Calculated properties

crystal & space group & system & measured & functional & remark & result \\
\hline
BaSrZr$_{2}$O$_{6}$ & No. 38 & +2.25% shear deformation between [100] and [010] & - & DFT (PBEsol) & doubtful & directionally averaged hole effective mass (harmonic mean) 1.284 mₑ \\
Zr2PtNiSn2 & R3m & +3% uniaxial strain along [1-100], other dimensions held & - & PET-MAD-S 1.6 (machine-learned potential) & - & strain energy per atom 11.02 meV atom⁻¹; uniaxial stress (+ tensile, − compressive) 5.550 GPa \\
YbC6 & P63/mmc & - & - & LAK & doubtful: it includes the strain energy of another functional's geometry & formation energy per atom -0.23 eV per atom \\
TiNi2Al & Fm-3m & - & TiNi2Al (phase not stated): Young's modulus = 262.3 GPa (reaction phase in brazed joint, nanoindentation) & EAM (force field) & - & Voigt–Reuss–Hill shear modulus 22.74 GPa; Hill Young's modulus E$_{H}$ 63.66 GPa; elastic tensor component C$_{11}$ 107.5 GPa; elastic tensor component C$_{12}$ 104.6 GPa; elastic tensor component C$_{44}$ 68.91 GPa; VRH Poisson's ratio 0.400 \\
CsTl2VF6 & R-3 & - & - & PBE+U & - & largest local magnetic moment (spin contribution) 1.890 Bohr magnetons \\
Sn$_{4}$Ge$_{5}$C & No. 160 & - & - & PET-MAD-S 1.6 (machine-learned potential) & - & volume per atom 25.7 Å³/atom \\
monoclinic strontium zinc tungstate & - & ε$_{biax}$ = +1.5% in the (001) plane & Sr2ZnWO6 (P21/c): a = 5.632 Å (powder XRD, on the paper's own axes) & DFT (PBE) & - & unit-cell parameter a 5.761 Å; unit-cell parameter b 5.763 Å; lattice constant c 9.752 Å; mass density 6.608 g/cm3; mean NN distance 2.077 Å; shortest W nearest-neighbour distance 1.935 Å \\
ScSbSe2Te & R3m & - & - & PBE+D3(BJ) & without LO-TO splitting & maximum zone-center phonon frequency (no LO-TO splitting) 257 cm^-1 \\
Zr$_{3}$Nb$_{3}$C$_{4}$ & No. 156 & - & - & r2SCAN meta-GGA & - & volume per atom 14.6 Å³/atom \\
carbon dioxide & No. 15 & - & - & DFT (PBE) & doubtful & directionally averaged hole effective mass (harmonic mean) 2.721 mₑ \\
VWCO & No. 156 & - & - & r2SCAN meta-GGA & doubtful: it includes the strain energy of another functional's geometry & formation energy per atom -0.59 eV per atom \\
Ta$_{4}$Nb$_{2}$N$_{3}$ & No. 8 & (001) biaxial strain, ε$_{∥}$ = +2%, ε$_{⊥}$ = 0 & - & rSCAN & - & DOS near E$_{F}$ (about ±0.2 eV) 0.361 states/eV per atom \\
LaPb$_{2}$TaO$_{6}$ & No. 148 & ordered R-3 structure with 64% unlike-atom pairs & - & DFT (PBE) & - & relative energy vs. the R-3 ordering with 73% heteroatomic pairs 29.14 meV atom⁻¹ \\
Cd$_{3}$S$_{2}$Se & No. 156 & (0001) biaxial strain, ε$_{∥}$ = -3%, ε$_{⊥}$ = 0 & - & PBE0@PBE & - & calculated direct band gap 2.292 eV \\
ZnSnS$_{2}$ & No. 25 & - & - & LAK & - & DOS near E$_{F}$ (about ±0.2 eV) 0.173 states/eV per atom; mean Fermi velocity ⟨v$_{F}$⟩ 7.447 10⁵ m/s \\
Cs₂CdPbI₆ & No. 225 & - & - & DFT-LDA & without LO-TO splitting & maximum zone-center phonon frequency (no LO-TO splitting) 143 cm^-1 \\